Computed values

formula & symmetry & system & experimental value & method & remark & result \\
\hline
Ga2SeS & P3m1 & sheet, 1 layer & - & optB88-vdW & doubtful & ionization potential (IP) 6.3 eV \\
ScSbSe$_{2}$Te & R3m, #160 & - & - & PBE+D3(BJ) & - & a-axis lattice constant 4.010 Å; c-axis length 28.65 Å; density 5.646 g/cm³; mean nearest-neighbour (NN) spacing 2.760 Å; mean interlayer d-spacing 9.550 Å \\
(110) rock-salt strontium sulfide surface & Fm$\bar{3}$m, #225 & 12.7 Å slab & - & PBE & - & ionization potential (IP) 4.1 eV \\
half-Heusler MnPtSn & F$\bar{4}$3m, #216 & - & ordered moment = 3.52 μB (cubic half-Heusler, for Mn, 2 K, powder neutron diffraction) & LDA & - & average DOS within approximately ±0.4 eV of the Fermi level 0.560 states/eV per atom; spin polarization P close to the Fermi level -4.92 %; maximum local spin moment 3.376 μ_B \\